## Ga2Sr5Sb (Fmmm)
MS-B86bl results
near-Fermi-level density of states (DOS, window half-width ≈ 0.4 eV): 0.822 states/eV per atom

## NiLaGe2 (Cmcm), (0 0 1) surface, 6.3 Å thick layer
DFT (PBEsol) results
electron work function: 3.89 eV

## Sn2Ca3Sr3Si (P-62c)
PET-MAD-S 1.6 (machine-learned potential) results
VRH shear modulus G: 20.70 GPa
aggregate Young's modulus Y (VRH): 51.10 GPa
highest Γ-point phonon frequency of the simulation cell: 222.5 cm-1
excess enthalpy over a mechanical mixture of P-62m SrCaSn and P-62m SrCaSi: 7.061 meV per atom
VRH Poisson's ratio: 0.234
longitudinal sound velocity vl (polycrystalline): 4.085 km s⁻¹

## Rh2TaMg (P4/mmm), (1 1 0) surface, 10.7 Å thick layer
DFT (PBEsol) results
near-Fermi-level density of states (DOS, window half-width ≈ 0.2 eV): 0.689 states/eV per atom

## W2Se3Te (Pm)
rev-vdW-DF2 results
near-Fermi-level density of states (DOS, window half-width ≈ 0.2 eV): 0.181 states/eV per atom

## CoFe3 (P4/nmm), (1 0 0) surface, 8.4 Å thick layer
DFT (PBEsol) results
specific surface energy: 3.03 J m⁻²

## In6Ni (P4/mmm)
r2SCAN meta-GGA results
near-Fermi-level density of states (DOS, window half-width ≈ 0.4 eV): 0.468 states/eV per atom

## Al2Ru (I4/mmm), (1 0 1) surface, 11.7 Å thick layer
rMGGAC results
calculated electronic band gap: 0.00 eV
lab value: bulk Al2Ru (Fddd): band gap = 0.3 eV (polycrystal, 95% dense, Arrhenius fit of resistivity above 500 K)